Q: What does PBE+D3(BJ) give for Sr replacing K in potassium aluminum fluoride KAlF₄ (space group #119) (1/8 substitution) (remark: doubtful: it includes the strain energy of another functional's geometry)?
A: The substitutional energy is 1.07 eV.

Q: What does LDA give for Ti2NbN3 (space group I4/mmm)?
A: The D(E) averaged from about 0.4 eV below to about 0.4 eV above EF is 0.441 states/eV per atom.

Task: estimate the r2SCAN result for Fe replacing Sn in SnSi₂Ge₃ (space group #156) (1/4 substitution) (remark: doubtful).
Answer: substitutional energy 1.16 eV

Task: estimate the PET-MAD-S 1.6+D3(BJ) (machine-learned potential) result for Ag₂MgGeTeS₃ (space group #9).
Answer: incompressibility 48 GPa

Q: What does SevenNet-0 (machine-learned potential) give for Se substituting for S (site 2 of 4) in CdS (space group P63mc) (1 in 24)?
A: The substitutional energy is 0.04 eV.

Task: estimate the LDA result for a two-dimensional structure of CdI2-type MnI₂ (3 monolayers) (remark: not the ground state).
Answer: electron affinity 4.76 eV

Q: What does PBEsol give for the rutile TiO₂(100) surface (9.2 Å thick film)?
A: The surface energy γ is 0.83 J m-2.
Measurements on TiO2 (rutile, P42/mnm) find a mean surface energy of 2.2 J/m² (surface enthalpy).

Task: estimate the MACE-MPA-0 (machine-learned potential) result for the orthorhombic Ni₂Ge(100) surface (10.3 Å thick film).
Answer: surface energy γ 1.28 J m-2

Q: What does LDA give for beta-NaFeO2-type MgSiN₂?
A: The density is 3.197 g/cm3, the mean NN distance is 1.816 Å, the lattice constant a is 5.246 Å, the unit cell dimension b is 6.421 Å, the c-axis lattice parameter is 4.960 Å and the average distance from Si to its 4 nearest neighbors is 1.744 Å.
In the lab, it shows a density of 3140 kg/m³ (ceramic, 300 K) and a = 5.272, b = 6.473, c = 4.986 Å (300 K, time-of-flight neutron powder diffraction, on the paper's own axes).

Q: What does rSCAN give for a neutral Ti-on-Ta antisite defect in intermetallic TiTaAl₆ (space group #65) (32-atom cell, chemical potentials of the pure elements) (remark: doubtful: it includes the strain energy of another functional's geometry)?
A: The defect formation enthalpy ΔHf is -0.25 eV.

Q: What does r²SCAN+rVV10 give for a neutral O interstitial in BaCaNb2O6 (space group Amm2) (30-atom cell)?
A: The D(E) averaged from about 0.4 eV below to about 0.4 eV above EF is 0.211 states/eV per atom.

Task: estimate the LDA result for a neutral Zr-site vacancy in cubic ZrN (in the nitrogen-rich limit, using a cell of 54 atoms) (remark: doubtful: it includes the strain energy of another functional's geometry).
Answer: defect formation enthalpy ΔHf -0.43 eV

Q: What does PBE give for SiGe7 (space group P-43m) (remark: doubtful: the gap is so narrow that the bands may be crossed or inverted)?
A: The computed VBM–CBM gap is 0.02 eV.

Q: What does PBE give for a neutral Al-on-As antisite defect in Al₄P₃As (space group #38) (32-atom supercell) (remark: doubtful: the moment doesn't fit the electron count, so bands are partly filled on this k-mesh)?
A: The net spin magnetisation per cell is 1.332 Bohr magnetons and the maximum local spin moment is 0.107 Bohr magnetons.

Q: What does MACE-MPA-0 (machine-learned potential) give for a (010) slab of barium silver hafnium oxide BaAg₂HfO₄ (space group #12) (6.8 Å thick film)?
A: The surface energy γ is 0.34 J m-2.

Task: estimate the SevenNet-l3i5 (machine-learned potential) result for the (100) surface of In4S5Se (space group C2) (19.5 Å film).
Answer: surface energy γ 0.28 J m-2

Task: estimate the PBE+D3(BJ) result for a (110) thin film of cadmium zinc telluride CdZnTe₂ (thickness of about 9 Å, with substitution of the outermost Te by Se).
Answer: electron affinity 4.16 eV

Task: estimate the PBEsol result for the beta-Lu₂Si₂O₇(110) surface (15.9 Å thick film).
Answer: electron affinity 2.56 eV

Task: estimate the optB86b-vdW result for GeSi₃C₃Sn (space group #156).
Answer: D(E) averaged from about 0.4 eV below to about 0.4 eV above EF 0.161 states/eV per atom

Task: estimate the LAK result for a neutral Ag-site vacancy in intermetallic Li₂AgSn (space group #225) (32-atom cell, chemical potentials of the pure elements) (remark: doubtful: it includes the strain energy of another functional's geometry).
Answer: defect formation enthalpy ΔHf 0.52 eV

Task: estimate the PBEsol result for a (110) slab of titanium tantalum silicide TiTaSi₄ (space group #22) (4.1 Å thick film).
Answer: mean NN distance 2.504 Å, extent of the slab's atomic coordinates along the surface normal 2.322 Å and shortest interatomic distance 2.463 Å

Q: What does PBE give for the In₄As₃Sb(112̄0) surface (space group #156) (6.7 Å thick film)?
A: The computed VBM–CBM gap is 0.90 eV.

Q: What does PBEsol give for Mg₄ZrGeO₈ (space group #82)?
A: The enthalpy of formation is -2.64 eV per atom.

Q: What does PBEsol give for the (100) surface of TiCoSi (space group Pnma) (9.1 Å film)?
A: The D(E) averaged from about 0.2 eV below to about 0.2 eV above EF is 0.806 states/eV per atom.

Q: What does PW91 give for FeCoB (space group Fmmm) (remark: doubtful: it includes the strain energy of another functional's geometry)?
A: The enthalpy of formation is -0.24 eV per atom.

Task: estimate the r2SCAN result for the intermetallic NiCu₂Al(112̄0) surface (space group #166) (6.5 Å thick film).
Answer: D(E) averaged from about 0.2 eV below to about 0.2 eV above EF 0.539 states/eV per atom

Task: estimate the r2SCAN result for YInAlGaO₆ (space group #146).
Answer: electron band mass 0.36 m0

Task: estimate the PBEsol result for β-LiAl.
Answer: D(E) averaged from about 0.4 eV below to about 0.4 eV above EF 0.183 states/eV per atom

Task: estimate the LDA result for the zinc cadmium tungsten nitride ZnCd₂WN₄ (space group #7).
Answer: electron band mass 0.79 m0

Q: What does MACE-MPA-0 (machine-learned potential) give for a neutral N vacancy (next to 3 Ta and 3 W) in TaWMoN3 (space group P3m1) (24-atom cell, from the pure elements)?
A: The defect formation enthalpy ΔHf is 2.16 eV.

Task: estimate the r2SCAN result for the cesium yttrium cadmium nitride CsYCdN₂ (space group #115).
Answer: isotropic shear modulus μ (Hill approximation) 15.66 GPa, E_VRH 41.86 GPa, elastic stiffness constant C11 97.20 GPa, elastic stiffness constant C12 51.21 GPa, elastic stiffness constant C13 11.87 GPa and elastic stiffness constant C33 63.78 GPa

Q: What does r2SCAN give for AlBSb₂ (space group #160)?
A: The D(E) averaged from about 0.4 eV below to about 0.4 eV above EF is 0.045 states/eV per atom.